[DFT (PBEsol)] ordered Ga1.5Al0.5NSb (No. 25): electronic density of states near the Fermi level (within about 0.2 eV) = 0.301 states/eV per atom
[DFT (PBEsol)] ZnCa2Ge3H2 (No. 6), biaxial ε∥ = +0.8%, (100) plane: electronic density of states near the Fermi level (within about 0.2 eV) = 0.042 states/eV per atom, E_strained − E_unstrained = 1.059 meV per atom, half-trace of the in-plane stress tensor (compression negative) = 1.181 GPa
[r2SCAN meta-GGA] ordered W0.25Mo0.75 (No. 166): electronic density of states near the Fermi level (within about 0.2 eV) = 0.514 states/eV per atom, avg. Fermi velocity vF = 8.156 10⁵ m/s
[DFT-LDA] Ni2MgGe (Fm-3m): electronic density of states near the Fermi level (within about 0.2 eV) = 0.512 states/eV per atom, avg. Fermi velocity vF = 6.018 10⁵ m/s
[DFT-LDA] AlLiPI (No. 160) (remark: doubtful): electronic density of states near the Fermi level (within about 0.2 eV) = 0.150 states/eV per atom
[DFT (PBEsol)] AlNiZr (No. 189): electronic density of states near the Fermi level (within about 0.2 eV) = 0.536 states/eV per atom
[optB86b-vdW] NiPdSi2 (No. 31), uniaxial strain ε = +1% along [001] (remark: doubtful: the average over energy may be far from the value at the Fermi level itself, and can even change the other way): electronic density of states near the Fermi level (within about 0.2 eV) = 0.297 states/eV per atom
[DFT-LDA] NiSbTe4 (No. 10), biaxial ε∥ = +0.8%, (010) plane: electronic density of states near the Fermi level (within about 0.2 eV) = 0.590 states/eV per atom, E_strained − E_unstrained = 1.033 meV per atom, half-trace of the in-plane stress tensor (compression negative) = 0.772 GPa
[DFT (PBE)] Zr2TaMoC4 (C2/m): electronic density of states near the Fermi level (within about 0.2 eV) = 0.356 states/eV per atom
[r2SCAN meta-GGA] niobium phosphide (No. 187), under biaxial strain of -2.25% in the (10-10) plane, other dimensions fixed: electronic density of states near the Fermi level (within about 0.2 eV) = 0.259 states/eV per atom, avg. Fermi velocity vF = 3.532 10⁵ m/s, E_strained − E_unstrained = 26.95 meV per atom, half-trace of the in-plane stress tensor (compression negative) = -12.14 GPa
[DFT (PBEsol)] HfTa2TiSi4 (R3m): electronic density of states near the Fermi level (within about 0.2 eV) = 0.590 states/eV per atom
[DFT (PBEsol)] LaFeO3 (Pm-3m), at 3 GPa: electronic density of states near the Fermi level (within about 0.2 eV) = 0.455 states/eV per atom, spin polarization P close to the Fermi level = -62.88 %, largest atomic spin magnetic moment = 2.280 μ_B [experiment: LaFeO3 (Pnma) at ambient pressure: ordered moment 4.65 μB (for Fe, 43 K, neutron powder diffraction)]